{"formula": "LaC2", "sg": "Fmmm", "xc": "r2SCAN meta-GGA", "atomic volume [Å³ per atom]": 17, "experimental value": "LaC2 (I4/mmm): volume 16.95 Å³/atom (diffraction)"}
{"formula": "Ca7MgSi4", "sg": "P-43m", "xc": "r2SCAN meta-GGA", "highest Γ-point phonon frequency of the simulation cell [1/cm]": 261.4, "energy of mixing ΔE_mix (reference states: Mg2Si and Ca2Si, both in space group Fm-3m) [meV atom⁻¹]": 19.49}